compound, space group, system, method, remark, result, measured
(001)-oriented BaSr2PdBO2N surface, P4/nmm, -, r2SCAN+rVV10, -, surface energy 0.4 J m-2, -
PbBr2, Pca21, -, HSE06+D3, -, computed Eg^dir 3.61 eV; computed energy gap including spin-orbit interaction 2.67 eV; crystal density 6.35 g/cm³; E_hull (compound itself excluded from the hull) 17 meV atom⁻¹, "PbBr2 (Pnma): band gap = 4.1 eV (8 K, two-photon excitation spectroscopy), density = 6.66 g/cm³"
(0001)-oriented K7Sc15S18 surface, R-3, -, r2SCAN+rVV10, -, work function 2.0 eV, -
TlSrVO4, P212121, -, r2SCAN, -, formation energy from the elements -2.6 eV atom⁻¹, -
Hf2Ta4Rh7GeSb5Te, P1, interstitial He, r2SCAN, -, net cell magnetic moment change ΔM for one added He atom 0.00 Bohr magnetons, -
CuPt2Ru2IrO12, Cmmm, -, r2SCAN, -, magnetic moment per atom 0.0 Bohr magnetons per atom, -
Mg3GaN, Pm-3m, -, r2SCAN, -, formation energy from the elements -0.5 eV atom⁻¹, -
NaTlF4, P63mc, -, HSE06, -, computed Eg^dir 5.11 eV; computed energy gap including spin-orbit interaction 4.43 eV, -
CsNa2VS4, I-42m, -, HSE06, -, computed Eg^dir 2.45 eV, -
AlGeTe, P-3m1, -, vdW-DF3-opt2, -, computed bandgap energy 0.6 eV, -
Tb2S3, Pnma, (100) surface, r2SCAN, 4f levels left out, ionization energy 6.4 eV, -
MgAl26As26Te, F-43m, -, r2SCANh, -, magnetic moment per atom 0.0 Bohr magnetons per atom, -